Simulation summary

crystal & space group & method & volume [Å³/atom] & experimental value \\
\hline
KNa2AuO2 & Pnnm & r2SCAN & 17.9 & volume = 18.71 Å³/atom (diffraction) \\
tetragonal WV$_{4}$C$_{4}$ & I4/m, tetragonal & r2SCAN & 10.0 & - \\
hexagonal TaTi$_{2}$O$_{3}$ & P$\bar{6}$2m, hexagonal & r2SCAN & 10.7 & - \\
monoclinic Sc$_{5}$O$_{7}$ & C2/m, monoclinic & r2SCAN+rVV10 & 10.8 & - \\
orthorhombic TaRuO$_{4}$ & Cmmm, orthorhombic & r2SCAN & 11.3 & - \\
SrZnO2 & Pnma & r2SCAN & 13.8 & volume = 13.90 Å³/atom (diffraction) \\
hexagonal Sc$_{2}$Te$_{2}$Se & P6$_{3}$/mmc, hexagonal & r2SCAN & 28.6 & - \\
monoclinic TaSe$_{2}$Br$_{2}$ & C2/m, monoclinic & r2SCAN+D4 & 26.1 & - \\